DFT (LDA) gives HfZr2TiO8 in Pmm2 (at 2.5 GPa) a lattice constant a of 3.484 Å, a lattice constant b of 6.968 Å, a lattice constant c of 5.064 Å, a density of 7.252 g/cm³, a mean distance to the nearest neighbour of 1.983 Å and a shortest distance from Zr to its first shell of neighbours of 1.981 Å.
DFT-PBEsol gives GaNbC2 in P63mc a lattice constant a of 3.454 Å, a lattice constant c of 10.28 Å, a density of 5.836 g/cm³, a mean distance to the nearest neighbour of 2.023 Å, a shortest distance from Ga to its first shell of neighbours of 2.061 Å and a longest distance from Ga to its first shell of neighbours of 2.122 Å.
DFT-PBE predicts that TaZn2 in Fd-3m (+1% [111] uniaxial strain) has a lattice constant a of 7.110 Å, a density of 11.52 g/cm³, a mean distance to the nearest neighbour of 2.651 Å, a shortest distance from Zn to its first shell of neighbours of 2.503 Å, a longest distance from Zn to its first shell of neighbours of 2.524 Å and a mean transverse strain of -0.243 %.
Experimentally, Pb (Fm-3m) has a = 4.95 Å (polycrystal, 298 K, X-ray powder diffraction) and a density of 11.3 g/cm³ (300 K). DFT-PBEsol predicts that fcc lead has a lattice constant a of 4.935 Å, a density of 11.45 g/cm³, a mean distance to the nearest neighbour of 3.490 Å, a shortest distance from Pb to its first shell of neighbours of 3.490 Å and a longest distance from Pb to its first shell of neighbours of 3.490 Å.
DFT-r2SCAN gives divanadium hydride (V2H) in C222 (biaxial ε∥ = -0.8%, (100) plane) a lattice constant a of 3.100 Å, a lattice constant b of 4.317 Å, a lattice constant c of 4.322 Å, a density of 5.909 g/cm³, a mean distance to the nearest neighbour of 1.769 Å and a shortest distance from V to its first shell of neighbours of 1.769 Å.
DFT-r2SCAN predicts that Ta4Ru2N3 in C2/m (biaxial ε∥ = +1.5%, (001) plane) has a lattice constant a of 5.266 Å, a lattice constant b of 9.329 Å, a lattice constant c of 4.748 Å, a density of 13.78 g/cm³, a mean distance to the nearest neighbour of 2.123 Å and a shortest distance from Ru to its first shell of neighbours of 2.187 Å.
DFT-PBE gives FePd6Au in P4/mmm (biaxial ε∥ = +1%, (110) plane) a lattice constant a of 3.953 Å, a lattice constant c of 7.920 Å, a density of 11.96 g/cm³, a mean distance to the nearest neighbour of 2.740 Å, a shortest distance from Pd to its first shell of neighbours of 2.730 Å and a longest distance from Pd to its first shell of neighbours of 2.868 Å.
Experiment gives Y6NiI10 (P-1) a = 7.57 Å (single crystal, 293 K, single-crystal X-ray diffraction, on the paper's own axes). DFT-PBEsol gives Y6NiI10 in P-1 (-0.75% [001] uniaxial strain) a lattice constant a of 7.502 Å, a lattice constant b of 9.422 Å, a lattice constant c of 9.367 Å, a density of 5.167 g/cm³, a mean distance to the nearest neighbour of 2.889 Å and a shortest distance from Y to its first shell of neighbours of 2.610 Å.
PBE+U predicts that Eu3Pd4Cd8 in Fm-3m has a lattice constant a of 13.98 Å.
DFT-PBEsol gives ZrNbN2 in P-6m2 a lattice constant a of 3.042 Å, a lattice constant c of 5.516 Å, a density of 7.969 g/cm³, a mean distance to the nearest neighbour of 2.215 Å, a shortest distance from Zr to its first shell of neighbours of 2.270 Å and a longest distance from Zr to its first shell of neighbours of 2.270 Å.
DFT-PBEsol predicts that a 2D sheet of MnFeSSe (uniaxially strained in-plane by -2.4%, normal to a shortest lattice vector) (remark: doubtful) has a lattice constant a of 3.455 Å, a lattice constant b of 3.769 Å, a mean distance to the nearest neighbour of 2.214 Å, a height between the outermost atoms of 2.705 Å, a shortest distance from S to its first shell of neighbours of 2.161 Å and a longest distance from S to its first shell of neighbours of 2.199 Å.
DFT-PBE predicts that a 2D sheet of TaWS4 has a lattice constant a of 3.272 Å, a lattice constant b of 5.680 Å, a mean distance to the nearest neighbour of 2.436 Å, a height between the outermost atoms of 3.138 Å, a shortest distance from W to its first shell of neighbours of 2.429 Å and a longest distance from W to its first shell of neighbours of 2.435 Å.
PBE+D3(BJ) gives TiSnS4 in P-3m1 (+2.4% biaxial strain in the (0001) plane) a lattice constant a of 3.615 Å, a lattice constant c of 11.17 Å, a density of 3.872 g/cm³, a mean distance to the nearest neighbour of 2.519 Å, a shortest distance from S to its first shell of neighbours of 2.470 Å and a longest distance from S to its first shell of neighbours of 2.568 Å.
In the lab, Si3N4 (P63/m) at ambient pressure shows a density of 3.2 g/cm³ (ceramic, hot-pressed, >95% Si3N4). In the lab, Si3N4 (β, P63/m) at ambient pressure shows a = 7.606 Å. DFT-r2SCAN predicts that silicon nitride (Si3N4) in P63/m (under a pressure of 15 GPa, starting symmetry P63/m) has a lattice constant a of 7.465 Å, a lattice constant c of 2.858 Å, a density of 3.378 g/cm³, a mean distance to the nearest neighbour of 1.702 Å and a shortest distance from Si to another atom of 1.700 Å.
PBE+D3(BJ) predicts that Mo3ReS8 in P-6m2 (-3% uniaxial strain along [1-100]) has a lattice constant a of 3.079 Å, a lattice constant c of 24.16 Å, a density of 6.013 g/cm³, a mean distance to the nearest neighbour of 2.380 Å, a shortest distance from S to its first shell of neighbours of 2.375 Å and a longest distance from S to its first shell of neighbours of 2.408 Å.
DFT-PBEsol predicts that GeSi2N4 in P21/m (P = 5 GPa) has a lattice constant a of 7.678 Å, a lattice constant b of 2.946 Å, a lattice constant c of 7.717 Å, a density of 4.045 g/cm³ and a mean distance to the nearest neighbour of 1.737 Å.